crystal  space group  system  functional  remark  ΔEf [eV per atom]  experiment
Mo2YRbO6  #123  -  PBE  -  -2.1  -
MgGePb2N4  Ama2  -  PBEsol  -  0.1  -
NbN  #186  -  r2SCAN  -  -0.9  NbN (phase not stated): formation enthalpy = -56.2 kcal/mol, or -1.22 eV/atom (298 K)
cubic PbTiO3  Pm-3m  started as Pm-3m  PBE  doubtful: it includes the strain energy of another functional's geometry  -2.2  PbTiO3 (P4mm): formation enthalpy = -1191 kJ/mol (single crystal, 298 K, Knudsen effusion mass spectrometry with DSC heat capacities)